Simulation summary

Compound, Space group, Case, Theory, Remark, Result, experiment
Be1 Cd1 Se4 Zn2, "Cm, monoclinic", -, DFT-PBEsol, without LO-TO splitting, highest-frequency Γ mode without LO–TO splitting 492 1/cm, -
Ni6 Sn1 Ta1, "P4/mmm, tetragonal", -, DFT-PBEsol, -, volume per atom 12.2 Å3/atom, -
Al1 O6 Sc1 Zn3, "R3m, rhombohedral", -, DFT-HSE06, -, conduction-band effective mass 0.38 m0, -
Be1 Mg1 S4 Zn2, "P3m1, trigonal", -, DFT-r2SCAN, without LO-TO splitting, highest-frequency Γ mode without LO–TO splitting 588 1/cm, -
CsLaTe2, R3m, +1.2% uniaxial strain along [11-20], DFT-HSE06, -, calculated smallest valence-to-conduction band gap at the same k-point 2.843 eV; strain energy 0.656 meV atom⁻¹; uniaxial stress σ (positive in tension) 0.399 GPa, -
Cd1 Pb4 S1 Te4, "R3m, rhombohedral", -, HSE12s+SOC, -, calculated smallest valence-to-conduction band gap at the same k-point 0.319 eV; orientationally averaged effective hole mass (harmonic average) 0.101 m0, -
Ca1 Cu1 Ga1 Y1, "F-43m, cubic", -, WC, -, lowest zone-center optical phonon frequency (negative if imaginary) 76.72 1/cm, -
Cu3Au-type VPt3, -, +2% uniaxial deformation along [111], DFT-r2SCAN, -, a 3.912 Å; ρ 17.66 g/cm^3; mean nearest-neighbour (NN) spacing 2.743 Å; minimum first-shell distance around Pt 2.743 Å; distance from platinum to the furthest atom in its first coordination sphere 2.789 Å; average lateral strain -0.487 %, unstrained VPt3 (Pm-3m): a = 3.879 Å (diffraction)
C4 Ta1 Ti1 V2, "Pmm2, orthorhombic", -, SOGGA, -, volume per atom 9.6 Å3/atom, -
Ge3 Pb1 Si1 Sn7, "P3m1, trigonal", -, DFT-r2SCAN, without LO-TO splitting, highest-frequency Γ mode without LO–TO splitting 306 1/cm, -
Au1 Ni1 Sn4, "P4/mmm, tetragonal", -, DFT-PBEsol, -, single-crystal elastic constant C33 123.5 GPa; single-crystal elastic constant C44 5.43 GPa; direction-averaged Drude plasma frequency 6.621 eV; Drude ħω_p (ab-plane component) 6.629 eV; intraband plasma energy for polarisation parallel to the c axis 6.605 eV; orientationally averaged ρλ figure of merit 10.61 10⁻¹⁶ Ω m², -
Mg2 S1 Se3, "Pm, monoclinic", -, PET-MAD-S 1.6 (machine-learned potential), -, highest phonon frequency at q = 0 for the cell used in the calculation 375.8 1/cm, -
Ga6Si5, R-3c, on the lattice of Al6Si5, DFT (LDA), doubtful: the gap is so narrow that the bands may be crossed or inverted, calculated smallest valence-to-conduction band gap at the same k-point 0.114 eV, -
hexagonal La2O3, "P-3m1, trigonal", -, DFT-r2SCAN, -, Tr(κL)/3 at 300 K 4.070 W/mK; lattice thermal conductivity perpendicular to the c axis at 300 K 4.145 W/mK; κL along the c axis at 300 K 3.921 W/mK; average lattice thermal conductivity of the isotopically pure crystal at 300 K 4.071 W/mK, -
Cd6 Hf1 O8, "Fm-3m, cubic", -, r²SCAN+D3(BJ), doubtful, ⟨ε∞⟩ 4.946; direction-averaged n(0) 2.224, -
At1 H4 N1, "P-43m, cubic", -, r²SCAN+D4, -, ⟨ε∞⟩ 3.713; direction-averaged n(0) 1.927; birefringence Δn (ne − no) 0.000, -
lithium niobite (LiNbO2), -, +2% uniaxial deformation along [11-20], DFT-r2SCAN, -, volume per atom 9.6 Å3/atom, unstrained LiNbO2 (P63/mmc): volume = 9.66 Å³/atom (diffraction)
orthorhombic GeS, Pnma, -, r²SCAN+rVV10, -, formation energy -0.34 eV atom⁻¹, formation enthalpy = -69 kJ/mol (298 K)
C1 La1 Mo2 Si2, "P4/mmm, tetragonal", -, DFT-r2SCAN, -, formation energy -0.54 eV atom⁻¹, -
Mo1 S4 W1, "P-6m2, hexagonal", -2% uniaxial deformation along [11-20], BEEF-vdW, -, lowest zone-center optical phonon frequency (negative if imaginary) 16.40 1/cm, -
Ca1 O6 Sc2 Sn1, "R3, rhombohedral", -, TASK, -, orientationally averaged effective hole mass (harmonic average) 2.632 m0, -
Ca2 Mg1 S1 Te2, "Immm, orthorhombic", -, WC, without LO-TO splitting, highest-frequency Γ mode without LO–TO splitting 246 1/cm, -
Au1 Ir2, "I4/mmm, tetragonal", at the lattice parameters of Ir2Pt, DFT-r2SCAN, -, electron-phonon resistivity at 300 K 11.9 uOhm cm, -
Ge1 In1 Sb1, "Cm, monoclinic", -, DFT (LDA), -, volume per atom 23.4 Å3/atom, -
V3Mo2, R-3m, -0.75% uniaxial strain along [0001], r²SCAN+SOC, -, volume per atom 14.1 Å3/atom, -
PbSnSSe, R-3m, -3% biaxial strain in the (0001) plane, DFT-r2SCAN, -, a 4.113 Å; unit cell dimension c 42.82 Å; ρ 6.941 g/cm^3; mean nearest-neighbour (NN) spacing 2.942 Å; minimum first-shell distance around Sn 2.895 Å; distance from tin to the furthest atom in its first coordination sphere 2.971 Å, -
Au2 Ba1 Ge1 Te4, "I222, orthorhombic", -, mTASK, -, conduction-band effective mass 0.38 m0, -
Ag3 Ge1 In2, "P6/mmm, hexagonal", -, MACE-MPA-0 (machine-learned potential), -, formation energy 0.14 eV atom⁻¹, -
Hf2 Nb1 Te6, "P-31m, trigonal", -, rVV10, -, volume per atom 29.9 Å3/atom, -
Hg1 La1 S2, "Pmma, orthorhombic", -, DFT-r2SCAN, -, lowest zone-center optical phonon frequency (negative if imaginary) -207.1 1/cm, -
Cu2InGaSe2Te2, C2, -1.5% biaxial strain in the (001) plane, DFT-HSE06, -, calculated band gap 0.99 eV, -
Nb, "Fddd, orthorhombic", -, GFN1-xTB (tight binding), doubtful: it relaxed to a cell whose proportions differ from the given one's by over 8%, volume per atom 19.7 Å3/atom, Nb (Im-3m): volume = 17.98 Å³/atom (diffraction)